First-principles data

| crystal | space group | system | theory | remark | atomic volume [Å^3/atom] | observed |
|---|---|---|---|---|---|---|
| B2 VRu | Pm-3m | +2% biaxial strain in the (110) plane | r2SCAN+D3(BJ)-ATM | - | 13.5 | unstrained VRu (Pm-3m): volume 13.37 Å³/atom (diffraction) |
| Cu2HgSnSe2Te2 | Fmm2 | - | PET-OMAD-S (machine-learned potential) | - | 26.8 | - |
| scheelite-type LuVO₄ | I4₁/a | - | SevenNet-l3i5 (machine-learned potential) | - | 11.6 | LuVO4 (I41/amd): volume 12.80 Å³/atom (298 K, diffraction) |
| Mn3Pt2 | P4/mmm | +1% uniaxial strain along [100] | PET-OMat-S (machine-learned potential) | not the ground state | 14.6 | - |
| Pb₃Sn₃S₂Se₄ | P3̄m1 | [11̄00] axis strained uniaxially by +1.5% | r²SCAN | - | 27.6 | - |
| CuSnSb | P3m1 | - | r²SCAN | - | 23.5 | - |
| CsRb2At3 | P-3m1 | +1% biaxial strain in the (0001) plane | AM05 | - | 58.9 | - |
| IrPt₃Si₈ | Pm3̄m | - | r2SCAN+rVV10 | - | 15.6 | - |
| SrInAlGe₂ | P3m1 | - | MACE-MPA-0 (machine-learned potential) | - | 25.5 | - |
| Ca4Pt | Pm-3m | - | HISS | - | 37.4 | - |
| Sc₂Co₃Ga | R3̄m | [11̄00] axis strained uniaxially by +1% | r²SCAN | - | 13.9 | - |
| HfZr2Au | P4/mmm | - | r²SCAN | - | 21.3 | - |
| Ge₅SSe₂Te₂ | I4mm | - | MACE-MPA-0 (machine-learned potential) | - | 24.6 | - |
| Hf₂ZrTe₃S₂Se | Cm | - | r2SCAN+D3(BJ)-ATM | - | 28.2 | - |
| NaAuO₂ | Cmcm | - | r²SCAN | - | 14.7 | - |
| Cu₂ScAlCl₈ | C2 | - | PBEsol+D3(BJ)-ATM | - | 22.9 | - |